First-principles data

compound  space group  theory  cell volume per atom [Å3/atom]  observed
YZn10Ga2  Fmmm  DFT (r2SCAN)  15.6  -
Li4Cr3Ti3Sn2O16  Cm  r²SCAN+U  10.4  -
Sr2ScCrO6  C2/m  r²SCAN+U  12.1  -
NiCu4Zn4  I4/mmm  DFT (r2SCAN)  12.2  -
Ca2MnCrN4  Pmmn  DFT (r2SCAN)  13.3  -
V12Fe3Ni  Pmmm  DFT (r2SCAN)  12.5  -
Cd2PtPuO6  C2/m  DFT (r2SCAN)  13.7  -
Y3Pd2Zn  P-3m1  DFT (r2SCAN)  21.8  -
K2EuWO4(PO4)  Ibca  DFT (r2SCAN)  16.4  volume = 16.31 Å³/atom (293 K, diffraction)
SrYAu  P4/nmm  DFT (r2SCAN)  32.2  -
YInTe2  R-3m  r²SCAN+rVV10  33.2  -
AsTe2  Pnma  r²SCAN+rVV10  29.1  -
Ru3PdGa4  Pmmm  DFT (r2SCAN)  13.7  -
(N2H6)2(N2H5)2(P6O18)  P-1  r²SCAN+rVV10  9.3  volume = 9.58 Å³/atom (diffraction)
CuAgSn  Immm  DFT (r2SCAN)  18.2  -
NiRhCu6  P4/mmm  DFT (r2SCAN)  11.6  -
CsRb2NpF8  I-4m2  DFT (r2SCAN)  20.1  -
La2Pt4CuGa3  P-4m2  DFT (r2SCAN)  19.1  -
Y8IrZn2  C2/m  DFT (r2SCAN)  26.7  -
Ni3Fe2V(PO4)6  R3  r²SCAN+U  11.7  -
Y3CoGa3Sn2  P-62m  DFT (r2SCAN)  21.5  -
SnNSe  P21/c  r²SCAN+rVV10  27.8  -
CsNaCoBr4  P2_1/m  r²SCAN+U+rVV10  32.5  -
TaAlB4  P6/mmm  DFT (r2SCAN)  8.8  -
Cs4YAc3O8  R-3m  DFT (r2SCAN)  21.7  -
Ta2NbB2  P4/mbm  DFT (r2SCAN)  12.6  -
Pd4PtCu3  Immm  DFT (r2SCAN)  13.7  -
K2YInCl6  R3  r²SCAN+rVV10  32.2  -
Ca3PbF2  Cmcm  DFT (r2SCAN)  23.1  -
MgMn2Fe2(PO4)4  Pm  r²SCAN+U  11.8  -
TaZn2  P63/mmc  DFT (r2SCAN)  14.6  -
Ba2Pd3Sn  R-3m  DFT (r2SCAN)  23.8  -